PET-OMat-S (machine-learned potential) run on 2H-SiGe, (10-10)-plane biaxial strain: +0.8% (remark: without LO-TO splitting) finished: highest Γ-point phonon frequency = 394 1/cm [experiment: Si0.5Ge0.5 (diamond-type random alloy, Fd-3m): highest zone-centre phonon = 490 cm⁻¹ (film, 300 K, Raman scattering)]
GGA-PBEsol run on wurtzite AlN, +1.5% strain along the [11-20] axis, no transverse cell relaxation finished: nearest-neighbor distance averaged over all atoms = 1.899 angstrom, minimum first-shell distance around Al = 1.899 angstrom, longest Al–neighbour distance in the first coordination sphere = 1.910 angstrom
DFT-LDA run on Sb2Te3, ultrathin sheet, uniaxially strained by -1.6% along a shortest lattice vector finished: energy difference ΔE with respect to the unstrained lattice = 1.609 meV atom⁻¹, uniaxial stress (tension positive) = -1.058 N/m
AM05 run on ZrGeO4 (space group Cmmm) finished: formation enthalpy = -2.4 eV per atom
GGA-PBEsol run on W3MoO12 (space group I4mm), +1.2% biaxial strain in the (001) plane finished: strain perpendicular to the (001) plane = -0.947 %
SevenNet-0 (machine-learned potential) run on Hf5Cd (space group P-62m, No. 189) finished: formation enthalpy = 0.0 eV per atom
GGA-PBE run on NiCo2Mn3 (space group P4/mmm, No. 123) finished: lowest ω_opt(Γ) (< 0 if imaginary) = 137.1 1/cm
PBE+D3(BJ) run on ZrSnSSe3 (space group P3m1), +2% biaxial strain in the (0001) plane finished: lattice parameter along the a axis = 3.834 angstrom, cell length c = 11.83 angstrom, crystallographic density D_x = 5.280 g/cc, nearest-neighbor distance averaged over all atoms = 2.679 angstrom, minimum first-shell distance around Se = 2.726 angstrom, longest Se–neighbour distance in the first coordination sphere = 2.728 angstrom
SevenNet-l3i5 (machine-learned potential) run on TiNbCN (space group P4/mmm) finished: atomic volume = 11 Å³ per atom
WC run on LaNaGe2O6 (space group I-42m, No. 121) finished: atomic volume = 11 Å³ per atom
GGA-PBE run on TaP (space group I41md, No. 109), constrained to the TaAs lattice finished: shear modulus (VRH average) = 92.42 GPa, aggregate Young's modulus Y (VRH) = 222.9 GPa, C11 = 239.9 GPa, C12 = 87.12 GPa, C13 = 69.64 GPa, C33 = 209.0 GPa
r²SCAN run on MgO (space group Fm-3m) finished: static ε_r = 10 [experiment: static permittivity = 9.65]